DFT results

[r2SCANh] Sn8CuSrBa6O24 in Cmcm, #63: calculated energy band gap = 2.24 eV
[HSE06+D3] Bi6Cu2ThO8I2Cl6 in I4/mmm: cell volume per atom = 18.6 Å³ per atom
[r2SCAN+rVV10] Al4SiS8 in F-43m, #216: elastic shear modulus = 38.4 GPa, Young's modulus = 98 GPa
[DFT-HSE06] AlGaIn2P4 in P222_1, #17: calculated energy band gap = 2.30 eV [experimental value: Al0.25Ga0.25In0.5P (alloy, F-43m): band gap 2.25 eV (disordered alloy, at direct-indirect crossover composition)]
[DFT-r2SCAN] Ce2MgZr5N10 in Cm, (11-1) surface: specific surface energy = 1.67 J m-2
[DFT-r2SCAN] Ti4Pt2B9 in P3m1, (0001) surface: specific surface energy = 1.86 J m-2
[DFT-PBEsol] Pt3NiSi4(001) surface in Pm, #6, no spin: specific surface energy = 1.64 J m-2
[DFT-r2SCAN] WB(001) surface in Pnma, #62: specific surface energy = 2.81 J m-2
[r2SCAN+rVV10] Hf20CsC16Sb8 in P-3m1, #164: cell volume per atom = 18.4 Å³ per atom
[DFT-r2SCAN] 4H-SiC(0001) surface (remark: may be polar): specific surface energy = 4.30 J m-2 [experimental value: SiC (phase not stated): mean surface energy 2.8 J/m² (ceramic)]
[DFT-HSE06] β-SnSe in Cmcm, #63: calculated energy band gap = 0.50 eV [experimental value: SnSe (Pnma): band gap 0.88 eV (polycrystal, 95% dense, UV-Vis-NIR reflectance)]
[r2SCAN+rVV10] Mg3AlSb2P in C2221: bulk elastic modulus = 49 GPa